According to PBEsol, PdMnSbBi (P3m1, #156) (+0.75% (0001) biaxial strain) has a net magnetization of 0.00 Bohr magnetons per atom.
At the LDA level, Cu2CoSnSe4 (Fmm2) (-1.5% uniaxial strain along [001]) shows a net magnetization of 0.00 Bohr magnetons per atom.
According to PBE+U, SrScFe₂O₅ (Pmma, #51) has a net magnetization of 0.11 Bohr magnetons per atom.
At the r2SCAN level, BaMnSe₂O₇ (Ama2, #40) shows a net magnetization of 0.00 Bohr magnetons per atom.
According to optB88-vdW, Pd₂CoNiO₄ (P2/m, #10) has a net magnetization of 0.10 Bohr magnetons per atom.
At the rSCAN level, pyrophanite (MnTiO3) (R-3) (-4.5% biaxial strain in the (0001) plane) shows a net magnetization of 0.00 Bohr magnetons per atom.
At the PBE level, Cr4PdC2P (I4/mcm) shows a net magnetization of 0.00 Bohr magnetons per atom.
At the r2SCAN level, CrMoO6 (P4/mmm) shows a net magnetization of 0.00 Bohr magnetons per atom.
According to WC, CoCu (P-6m2) (-1.6% biaxial strain in the (10-10) plane) has a net magnetization of 0.79 Bohr magnetons per atom.
In the lab, unstrained Fe4N (Pm-3m) shows a saturation moment per atom of 1.8 μB. According to PBE, Fe4N (Pm-3m) (+1% uniaxial strain along [001]) has a net magnetization of 2.04 Bohr magnetons per atom.
Experimentally, Fe3C (Pnma) has a saturation moment per atom of 1.2 μB (cementite, 291 K, average per Fe atom at 18 C). According to LDA, Fe₃C (Pnma, #62) has a net magnetization of 1.35 Bohr magnetons per atom.
According to PBE, TbRhSi₃ (I4mm, #107) (-1.5% (001) biaxial strain) has a net magnetization of 1.16 Bohr magnetons per atom.
At the LDA level, Co₂Ni (Cm, #8) (uniaxial [001] strain of +3%) shows a net magnetization of 1.33 Bohr magnetons per atom.
At the vdW-DF2 level, CdMnTe₂ (Cm, #8) ([100]–[010] shear strain: +2.25%) shows a net magnetization of 0.00 Bohr magnetons per atom.
According to PBE+U, Rb2MnV2O7 (P-421m) has a net magnetization of 0.42 Bohr magnetons per atom.
Experiment gives unstrained BaRuO3 (3C cubic perovskite, Pm-3m) a saturation moment per atom of 0.16 μB. At the PBE level, cubic perovskite BaRuO₃ (uniaxial [111] strain of -1%) (remark: doubtful) shows a net magnetization of 0.31 Bohr magnetons per atom.
According to r2SCAN, BaCrO₃ (Pm3̄m, #221) (constrained to the BaMoO₃ lattice) has a net magnetization of 0.40 Bohr magnetons per atom.
At the PBE level, PdCoGe₂ (Pmm2, #25) shows a net magnetization of 0.07 Bohr magnetons per atom.
At the PBE level, Mn₃IrO (P4̄m2, #115) shows a net magnetization of 0.10 Bohr magnetons per atom.
At the PBE level, YCrO₃ (R3̄c, #167) (-1.5% (0001) biaxial strain) shows a net magnetization of 0.00 Bohr magnetons per atom.
At the PBE level, LaCrO₂S (P4/mmm, #123) (constrained to the LaTiO₂S lattice) shows a net magnetization of 0.59 Bohr magnetons per atom.
At the PBE level, RuRhCo₂ (Cmmm, #65) (+1.6% (001) biaxial strain) shows a net magnetization of 0.53 Bohr magnetons per atom.
At the PBE level, V₂S₂SeTe (P3m1, #156) shows a net magnetization of 0.29 Bohr magnetons per atom.
According to PBE+D3(BJ), VSnS₄ (P2/m, #10) (constrained to the VSnSe₄ lattice) has a net magnetization of 0.00 Bohr magnetons per atom.